Calculated properties

| formula | symmetry | system | functional | remark | maximum zone-center phonon frequency (no LO-TO splitting) [1/cm] | measured |
|---|---|---|---|---|---|---|
| orthorhombic BeSeTe4Zn4 | Imm2, no. 44 | +1.5% biaxial strain in the (001) plane | r2SCAN | without LO-TO splitting | 438 | - |
| w-boron nitride | - | +2.25% shear strain between [1-100] and [11-20] | r2SCAN | without LO-TO splitting | 1146 | unstrained BN (hexagonal, AA' stacking, P63/mmc): highest zone-centre phonon = 1366 cm⁻¹ (Raman spectroscopy) |
| tetragonal zinc diphosphide | - | +1.5% shear strain between [001] and [100] | r2SCAN | without LO-TO splitting | 481 | - |
| ε-indium monoselenide | P-6m2, no. 187 | at 2 GPa | r²SCAN+D3(BJ) | without LO-TO splitting | 238 | InSe (P-6m2) at ambient pressure: highest zone-centre phonon = 226 cm⁻¹ (Raman scattering) |
| Hf4CN3 | Cmmm | - | PET-OMAD-S (machine-learned potential) | without LO-TO splitting | 646 | - |
| tetragonal SiTiV | P4/nmm, no. 129 | - | HSE06 | without LO-TO splitting | 419 | - |
| tetragonal Ga4MnRe3Si4 | I4mm, no. 107 | +3% uniaxial strain along [110] | PBEsol | without LO-TO splitting | 440 | - |
| cubic Co2Si (dicobalt silicide) | Fm-3m, no. 225 | - | PBEsol | without LO-TO splitting | 433 | - |
| Ti3SiC | Pm-3m | on the lattice of Ti3GaC | PBEsol | without LO-TO splitting | 698 | - |
| rhombohedral Mo3N2 | R-3m, no. 166 | - | HSE06 | without LO-TO splitting | 622 | - |
| monoclinic MgO8P2Sn | C2/m, no. 12 | -1.5% biaxial strain in the (100) plane | PBEsol | without LO-TO splitting | 1227 | - |
| cubic Hf2PdRu | Fm-3m, no. 225 | - | r2SCAN | without LO-TO splitting | 156 | - |
| trigonal Hf2NbSe2Te4 | P3m1, no. 156 | +1.5% uniaxial strain along [11-20] | r²SCAN+D3(BJ) | without LO-TO splitting | 248 | - |
| cubic AgLi2Sn | F-43m, no. 216 | - | PET-MAD-S 1.6 (machine-learned potential) | without LO-TO splitting | 339 | - |
| rhombohedral FrI2K | R-3m, no. 166 | - | PET-MAD-S 1.6+D3(BJ) (machine-learned potential) | without LO-TO splitting | 107 | - |
| cubic CaIn3 | Pm-3m, no. 221 | - | MACE-MPA-0 (machine-learned potential) | without LO-TO splitting | 159 | - |
| black phosphorus | - | +1.5% shear strain between [100] and [001] | HSE06+D3(BJ) | without LO-TO splitting | 495 | unstrained P (orthorhombic A17 black phosphorus, Cmce): highest zone-centre phonon = 467 cm⁻¹ (Raman) |
| tetragonal Al5Cu4Rh | P4/m, no. 83 | - | PET-OMAD-S (machine-learned potential) | doubtful: it relaxed to a cell whose proportions differ from the given one's by over 8%; without LO-TO splitting | 360 | - |
| trigonal Cd3Pd2 | P-3m1, no. 164 | - | r2SCAN | without LO-TO splitting | 178 | - |
| triclinic ordered KTa0.5Nb2.5O8 | P1, no. 1 | - | SevenNet-0 (machine-learned potential) | without LO-TO splitting | 864 | - |
| hexagonal InPt5 | P-62m, no. 189 | +1.6% biaxial strain in the (0001) plane, other dimensions held | r2SCAN | without LO-TO splitting | 164 | - |
| tetragonal Al2Ir5La | I4/mmm, no. 139 | on the lattice of LaPt5Al2 | HSE06 | without LO-TO splitting | 341 | - |
| hexagonal SeZr2 | P63/mmc, no. 194 | +1.5% biaxial strain in the (11-20) plane | GFN1-xTB (tight binding) | doubtful: it relaxed to a cell whose proportions differ from the given one's by over 8%; without LO-TO splitting | 144 | - |
| monoclinic ordered Cd0.25Zn0.75S0.75Te0.25 | Cm, no. 8 | -1.5% uniaxial strain along [100] | PBEsol | without LO-TO splitting | 305 | - |
| trigonal HgPbSe | P3m1, no. 156 | - | optPBE-vdW | doubtful: it relaxed to a cell whose proportions differ from the given one's by over 8%; without LO-TO splitting | 134 | - |
| tetragonal AlMoV4 | P4/mmm, no. 123 | - | MACE-MPA-0 (machine-learned potential) | without LO-TO splitting | 331 | - |
| InBiS4 | P2/c | - | HSE06 | without LO-TO splitting | 485 | - |
| monoclinic AgO4TaTl2 | Cm, no. 8 | on the lattice of KTl2TaO4 | r2SCAN | without LO-TO splitting | 814 | - |
| tetragonal AsCuIn2Se2 | I-4m2, no. 119 | -1.5% biaxial strain in the (001) plane | MACE-MPA-0 (machine-learned potential) | without LO-TO splitting | 217 | - |
| Fr2Cs6Te3Se | Fmm2 | - | PBEsol | without LO-TO splitting | 86 | - |
| trigonal In2Te | P-3m1, no. 164 | - | PET-OMAD-S (machine-learned potential) | without LO-TO splitting | 115 | - |
| In2GaAl2Sb5 | I-4m2 | - | r2SCAN | without LO-TO splitting | 326 | - |